BaPd (space group Pnma) / HSE06 / theoretical energy gap: 0.0 eV
hexagonal TiSe2 (titanium(IV) selenide) (space group P63mc), (0001) biaxial strain, ε_∥ = -3%, ε_⊥ = 0 / r²SCAN+rVV10 / theoretical energy gap: 0.0 eV [experiment: unstrained TiSe2 (1T, normal state (1x1x1), P-3m1): band gap = 0.08 eV (300 K, ARPES)]
orthorhombic NbSi6V2 (space group C222), using the NbV2Ge6 cell parameters / optB88-vdW / theoretical energy gap: 0.0 eV
C11b Cr2Al (space group I4/mmm), +2% uniaxial strain along [100] / PBEsol / theoretical energy gap: 0.0 eV
tetragonal SSe3Sn5Te (space group I4mm), +2% [001] uniaxial strain, lateral dimensions fixed / HSE06 / theoretical energy gap: 0.3 eV
orthorhombic AsGa5N2P2 (space group Imm2), +2% [010] uniaxial strain, lateral dimensions fixed / HSE06 / theoretical energy gap: 1.2 eV
VWMoMn (space group P42/mmc) / rVV10 / theoretical energy gap: 0.0 eV
monoclinic C4HfMoNb2 (space group C2/m), uniaxially strained by +1.5% along [001] / M06-SX / theoretical energy gap: 0.0 eV
B19 TiPd (space group Pmma), -1.2% uniaxial strain along [100] / HSE06 / theoretical energy gap: 0.0 eV
orthorhombic Sr2Ta2O7 (strontium pyrotantalate) (space group Cmc21), uniaxially strained by -1.5% along [010] / PBEsol / theoretical energy gap: 2.9 eV [experiment: unstrained Sr2Ta2O7 (Cmcm): band gap = 4.6 eV (powder)]
orthorhombic C4H12CdI2N4S4 (space group Fdd2) / HSE06+D3(BJ) / theoretical energy gap: 3.5 eV
tetragonal IrPdSi2 (space group P4mm) / HSE06 / theoretical energy gap: 0.0 eV
tetragonal GeO8Zr3 (space group I-42m), uniaxially strained by +1.6% along [001] / LDA / theoretical energy gap: 4.0 eV
orthorhombic Mo3Nb3W2 (space group Immm), +2% isotropic strain within the (001) plane / HLE17 / theoretical energy gap: 0.0 eV
hexagonal AgCu7 (space group P-6m2), -0.75% isotropic strain within the (10-10) plane / TASK / theoretical energy gap: 0.0 eV
tetragonal BaCoGe2Pb (space group I4mm) / LDA (VWN) / theoretical energy gap: 0.0 eV